Au4 P4 Pb1 Sn1 [Amm2], biaxially strained by -2.25% in the (001) plane, cell otherwise fixed / MACE-MPA-0 (machine-learned potential) / energy relative to the unstrained cell: 13.25 meV/atom / mean in-plane stress, positive in tension: -4.699 GPa
As1 Ga2 N1 [C2/m] / PET-OMat-S (machine-learned potential) / volume: 17 Å³ per atom
ordered Si0.5Ge0.5 [P-3m1], (0001) in-plane biaxial strain of -2.4% / GGA-PBEsol (remark: without LO-TO splitting) / highest zone-center phonon: 492 cm⁻¹; vs lab value: Si0.5Ge0.5 (diamond-type random alloy, Fd-3m): highest zone-centre phonon 490 cm⁻¹ (film, 300 K, Raman scattering)
ordered In0.5Al0.25Ga0.25P [Pm] / GGA-PBE / volume: 23 Å³ per atom
LaBiAl2O6 [R32] / PBE0@PBE / calculated band gap: 4.6 eV
MgCd3Se2Te2 [P3m1] / SevenNet-0 (machine-learned potential) / elastic constant C44: 10.08 GPa / Poisson's ratio (Hill average): 0.371 / longitudinal speed of sound in a polycrystal: 3.220 km/s / transverse speed of sound in a polycrystal: 1.457 km/s / elastic Debye temperature: 153.5 K
Na3SbO4 [I-43m] / PBE+D3(BJ) / electron effective mass: 0.40 electron masses
stannic oxide [P3121] / HSEsol / calculated band gap: 3.3 eV; vs lab value: SnO2 (rutile, P42/mnm): band gap 3.6 eV (single crystal)
orthorhombic CsPbBr3 [Pnma], -1% uniaxial strain along [100] / r2SCAN meta-GGA / calculated band gap: 3.3 eV
ordered W0.5Mo0.5S2 [P-6m2], pressure: 1 GPa / GFN1-xTB (tight binding) / volume: 17 Å³ per atom
ordered Cd0.5Mg0.5S0.5Se0.5 [Pmm2] / revPBE / calculated band gap: 1.7 eV
ordered In0.5AlGa0.5Se3, freestanding sheet, under an in-plane biaxial strain of +3.6% / HSE06 hybrid DFT (remark: doubtful) / electron affinity: 5.3 eV
Sc2GaAlO6 [R3], +3% biaxial strain in the (0001) plane / MS2 (remark: doubtful) / electron effective mass: 0.50 electron masses
Ga1 In1 S3 [R3c], (0001) in-plane biaxial strain of -3% / r2SCAN meta-GGA / lattice constant a: 6.195 Å / lattice constant c: 17.54 Å / density: 4.798 g/cm³ / mean distance to the nearest neighbour: 2.387 Å / shortest distance from Ga to its first shell of neighbours: 2.355 Å / longest distance from Ga to its first shell of neighbours: 2.584 Å
spinel CdCr2S4 [Fd-3m], spins ferromagnetic / r2SCAN meta-GGA / lattice constant a: 10.28 Å / density: 4.210 g/cm³ / mean distance to the nearest neighbour: 2.435 Å; vs lab value: CdCr2S4 (cubic spinel, Fd-3m): a = 10.247 Å (300 K, X-ray diffraction); CdCr2S4 (spinel, Fd-3m): density 4.26 g/cm³ (X-ray)
germanium phosphide, freestanding sheet, under an in-plane biaxial strain of +0.75% / HSE06 hybrid DFT / ionization energy: 6.1 eV
Ge2 Pd1 Pt3 Si2 [Pm], (001) in-plane biaxial strain of -2.4% / revPBE / density of states within about 0.2 eV of the Fermi level: 0.286 states/eV per atom
Hf1 Mo1 N1 [P3m1], in the unit cell of HfMoC / r2SCAN meta-GGA / density of states within about 0.2 eV of the Fermi level: 0.338 states/eV per atom / mean Fermi velocity: 5.781 10⁵ m/s
S3 Se2 Te1 Zn6 [P4/mmm] / SevenNet-l3i5 (machine-learned potential) / volume: 19 Å³ per atom
Na1 Pb1 [P4/mmm] / GGA-PBEsol (remark: without LO-TO splitting) / highest zone-center phonon: 168 cm⁻¹
potassium arsenite [Pbcm], (100) in-plane biaxial strain of +1% / GGA-PBEsol / energy relative to the unstrained cell: 0.799 meV/atom / mean in-plane stress, positive in tension: 0.885 GPa
Hf1 O8 Si2 Sn1 [I-4m2] / GGA-PBEsol / volume: 11 Å³ per atom
S2 Se2 Sn1 W1 [P3m1] / revPBE / density of states within about 0.2 eV of the Fermi level: 0.244 states/eV per atom
Hf1 O8 V3 [Pmmm] / GGA-PBEsol / longest distance from V to its first shell of neighbours: 1.981 Å
ordered Hf0.5Ti0.5I4 [P2], uniaxial strain ε = -0.5% along [100] / GGA-PBE / calculated band gap: 1.0 eV
tin(II) selenide, freestanding sheet, in the unit cell of GeSe / GGA-PBEsol / ionization energy: 4.1 eV
Co1 Fe1 Mn1 Ni1 [Pmmm], in the unit cell of FeCoPtNi / WC / calculated band gap: 0.0 eV
B2 Fe3 Ni1 [Cmcm] / r2SCAN meta-GGA / longest distance from Fe to its first shell of neighbours: 2.722 Å
Al4 Ga1 N6 Sc1 [Cm] / PET-OMAD-S+D3(BJ) (machine-learned potential) / lowest optical phonon at the zone centre (negative if imaginary): 148.5 cm⁻¹
ordered Sr0.5Ca0.5ZrO3 [P4/mmm] / r2SCANh / calculated band gap: 4.7 eV
K2 O6 Ta1 V1 [Amm2], (001) in-plane biaxial strain of -1.5% / PET-OMAD-S (machine-learned potential) / volume: 12 Å³ per atom
Mo3N2 [R-3m] / PET-MAD-S 1.6 (machine-learned potential) / volume: 11 Å³ per atom